DFT results

Calculations on RuCuAl4 in #123 (+2% (001) biaxial strain) with DFT (PBEsol) yield a calculated band gap of 0.00 eV.

Calculations on ordered Si2.5Ge1.5C in #119 with DFT-LDA yield a density of states within about 0.2 eV of the Fermi level of 0.130 states/eV per atom.

Calculations on InGaSbBi in R3m (-1.5% biaxial strain in the (10-10) plane) with DFT (PBEsol) yield a density of states within about 0.2 eV of the Fermi level of 0.089 states/eV per atom, an energy relative to the unstrained cell of 3.464 meV/atom and a mean in-plane stress, positive in tension of -1.107 GPa.

With revTPSS, we obtain for Nb6WC2O5 in #156 (remark: doubtful: it includes the strain energy of another functional's geometry) a formation energy of -1.19 eV/atom.

With DFT-LDA, we obtain for ordered Ba0.5Sr0.5HfO3 in #160 a hole mass (harmonic mean over directions) of 1.179 m_e.

Calculations on L10 PtFe in P4/mmm (-4.5% biaxial strain in the (110) plane, other dimensions held) with DFT (PBEsol) (remark: not the ground state) yield a density of states within about 0.4 eV of the Fermi level of 1.054 states/eV per atom, a largest spin moment on one atom of 2.553 μB, an energy relative to the unstrained cell of 99.14 meV/atom and a mean in-plane stress, positive in tension of -29.74 GPa. Experiment gives PtFe (P4/mmm) an ordered moment of 2.8 μB (for Fe, by neutron diffraction, on a bulk sample).

Calculations on TaTiAl6 in #187 with EAM (force field) (remark: without LO-TO splitting) yield a highest zone-center phonon of 297 cm-1.

With DFT (PBEsol), we obtain for AlCu in #221 a density of states within about 0.2 eV of the Fermi level of 0.323 states/eV per atom, a mean Fermi velocity of 8.950 10⁵ m/s and an energy relative to the P-1 structure of 68.05 meV/atom.

Calculations on InLiO in P4/mmm with SevenNet-0 (machine-learned potential) yield an elastic constant C44 of 18.58 GPa, a Poisson's ratio (Hill average) of 0.298, a longitudinal speed of sound in a polycrystal of 4.258 km/s, a transverse speed of sound in a polycrystal of 2.285 km/s and an elastic Debye temperature of 316.2 K.

With TPSS, we obtain for ordered Zr0.75Hf0.25O2 in #121 (cell parameters taken from Zr3GeO8) a calculated band gap of 4.37 eV.

Calculations on FeB-type lanthanum monosilicide in #62 with DFT (PBE) yield a density of states within about 0.2 eV of the Fermi level of 0.907 states/eV per atom.

Calculations on rock-salt silver chloride in #225 (under +2.25% shear between [110] and [001]) with RPBE yield a calculated smallest direct gap of 2.995 eV. Experiment gives unstrained AgCl (Fm-3m) a smallest direct gap of 5.15 eV (single crystal, direct transition at zone centre).